According to PET-OMat-S (machine-learned potential), hexagonal PdRhMg4Ge2 (space group P-6m2, no. 187) has a B0 of 82 GPa.
According to SevenNet-0 (machine-learned potential), tetragonal HgLiRbSe2 (space group I-4m2, no. 119) has a B0 of 18 GPa.
At the SevenNet-0 (machine-learned potential) level, rhombohedral ordered Ga0.2In0.6Al0.2N (space group R3m, no. 160) (with the lattice vectors of ScIn3AlN5) shows a B0 of 112 GPa.
At the MACE-MPA-0 (machine-learned potential) level, cubic NbSrSe3 (space group Pm-3m, no. 221) shows a B0 of 70 GPa.
According to PET-OMat-S (machine-learned potential), rhombohedral SnPb4S2Se3 (space group R-3m, no. 166) has a B0 of 48 GPa.
At the r2SCAN level, MgY2SiN4 (space group I-42m) shows a B0 of 128 GPa.
At the PET-OMat-S (machine-learned potential) level, MnCo3Pt2Ni2 (space group P-4m2) shows a B0 of 146 GPa.
At the SevenNet-l3i5 (machine-learned potential) level, tetragonal InCs2H5 (space group P4/mmm, no. 123) shows a B0 of 15 GPa.
According to SevenNet-0 (machine-learned potential), trigonal Mn4WTi (space group P-3m1, no. 164) has a B0 of 247 GPa.
According to PBEsol, monoclinic CsSbF4 (space group C2, no. 5) has a B0 of 16 GPa.
According to MACE-MPA-0+D3(BJ) (machine-learned potential), C7H8N4Te (space group P21) has a B0 of 18 GPa.
At the LDA level, cubic SrMg (space group Pm-3m, no. 221) shows a B0 of 23 GPa.
At the PBEsol level, tetragonal PdPt5 (space group P4/mmm, no. 123) shows a B0 of 275 GPa.
According to LDA, KHgCl3 (space group Pm-3m) has a B0 of 39 GPa.
According to PBEsol, MgSc2Ru (space group P4/mmm) has a B0 of 72 GPa.
According to r2SCAN, Cu (space group Fm-3m) has a B0 of 161 GPa. When Cu (Fm-3m) is measured, the bulk modulus is 135.3 GPa (single crystal, from literature single-crystal elastic constants).
According to PET-MAD-S 1.6 (machine-learned potential), orthorhombic ordered Mg0.5Zn0.25Hg0.25Te (space group Aem2, no. 39) has a B0 of 39 GPa.
According to PET-OMat-S (machine-learned potential), hexagonal Pu2O3 has a B0 of 129 GPa.
At the MACE-MPA-0 (machine-learned potential) level, tetragonal Al3WCo2 (space group P-4m2, no. 115) shows a B0 of 143 GPa.
According to HSE06, monoclinic Cd3AsCl3 (space group Pm, no. 6) has a B0 of 19 GPa.
According to r2SCAN+rVV10, orthorhombic ReWNb2Te8 (space group Pmm2, no. 25) has a B0 of 39 GPa.
According to SevenNet-l3i5 (machine-learned potential), monoclinic ordered In0.5Al0.5Se (space group C2/c, no. 15) (remark: doubtful: it relaxed to a cell whose proportions differ from the given one's by over 8%) has a B0 of 14 GPa.
According to MACE-MPA-0 (machine-learned potential), monoclinic Nb2Mg2O7 (space group C2/m, no. 12) has a B0 of 99 GPa.
According to LDA, cubic SnPtY (space group F-43m, no. 216) has a B0 of 111 GPa.